Computed values

According to GGA-PBE, Mn1 Os1 Sc1 V1 (space group F-43m, No. 216) (remark: doubtful) has a calculated E_g of 0.00 eV.
At the r²SCAN level, thiospinel CuTi2S4 (space group Fd-3m, No. 227) (+2% biaxial strain in the (001) plane, other dimensions held) shows a ⟨d_NN⟩ of 2.336 Å, a minimum first-shell coordination distance d_min of Cu of 2.284 Å and a distance from Cu to its farthest first-shell neighbor of 2.284 Å.
At the GGA-PBE level, rock-salt zirconium nitride (-1.6% uniaxial strain along [001]) (remark: without LO-TO splitting) shows an ω_max(Γ) of 519 cm⁻¹.
According to GGA-PBE, H2 Na1 O2 Rb1 (space group Pm, No. 6) (-1% uniaxial strain along [001]) has a V/N of 17.2 Å3/atom.
At the GGA-PBE level, O2 Sn1 Zn1 (space group P4mm, No. 99) shows a calculated E_g (direct) of 1.904 eV.
According to GGA-PBE, cubic perovskite potassium magnesium fluoride (remark: without LO-TO splitting) has an ω_max(Γ) of 429 cm⁻¹. When KMgF3 (Pm-3m) is measured, the highest zone-centre phonon is 456.7 cm⁻¹ (single crystal, infrared reflectivity at room temperature).
According to GW (G₀W₀@PBE), Ge4 S1 Se2 Te1 (space group Pm, No. 6) (+4.5% uniaxial strain along [001]) has a calculated E_g (direct) of 0.827 eV.
According to SCAN, rock-salt scandium nitride (-0.75% biaxial strain in the (001) plane) has a calculated E_g (direct) of 1.236 eV. As measured, unstrained ScN (rock-salt, Fm-3m) has a smallest direct gap of 2.1 eV.
At the MACE-MPA-0 (machine-learned potential) level, Ca1 Cu1 Mg1 S3 (space group P-6, No. 174) (+1% uniaxial strain along [0001]) shows an energy relative to the unstrained structure of 0.538 meV per atom and a uniaxial stress (+ tensile, − compressive) of 0.816 GPa.
At the r²SCAN level, Ge2 Hf1 O8 Zr1 (space group P2, No. 3) (+1% biaxial strain in the (100) plane) shows an a-axis length of 5.382 Å, a cell length b of 5.502 Å, a c lattice constant of 5.679 Å, a density of 6.114 g/cm³, a ⟨d_NN⟩ of 1.911 Å and a minimum first-shell coordination distance d_min of Hf of 2.036 Å.
According to GGA-PBE, Ba2 O6 Sc1 Ta1 (space group P4/mmm, No. 123) (on the lattice of Ba2AlTaO6) (remark: doubtful) has a mean electronic dielectric constant ε_∞ of 5.128 and a static refractive index n(0) averaged over directions of 2.265.
At the rev-vdW-DF2 level, Sn3Pb3C4Ge2 (space group P3m1) shows a V/N of 21.7 Å3/atom.